EAM (force field) gives Ni4Fe3Pt (space group I4/mmm, tetragonal) a V/N of 11 Å³/atom. PET-OMat-S (machine-learned potential) predicts that W2Mo (space group C2/m) has a V/N of 16 Å³/atom. DFT (PBEsol) gives GaBP2 (space group P-4m2, tetragonal) a V/N of 15 Å³/atom. SevenNet-0 (machine-learned potential) gives SiGe3N4O2 (space group P1, triclinic) a V/N of 14 Å³/atom. PET-MAD-S 1.6 (machine-learned potential) gives MgSc3Ag4 (space group Im-3m) a V/N of 20 Å³/atom. PET-OMAD-S+D3(BJ) (machine-learned potential) predicts that m-ZrO2 has a V/N of 11 Å³/atom. Measurements on it find a volume of 11.88 Å³/atom (diffraction). DFT (PBE) predicts that fluorite-type PtAl2 (space group Fm-3m, cubic) has a V/N of 18 Å³/atom. As measured, PtAl2 (Fm-3m) has a volume of 17.20 Å³/atom (diffraction). rev-vdW-DF2 gives Hf4ZrC5 (space group Immm) a V/N of 13 Å³/atom. DFT (PBE) predicts that TiTaNi2Al4 (space group Pmm2, orthorhombic) has a V/N of 15 Å³/atom. DFT (PBEsol) gives WFeCo2P2 (space group Pmn21, orthorhombic) a V/N of 11 Å³/atom. EAM (force field) gives L10 AgAu (space group P4/mmm, tetragonal) a V/N of 17 Å³/atom. DFT (PBEsol) predicts that AgCuAl4 (space group Cmme, orthorhombic) has a V/N of 16 Å³/atom.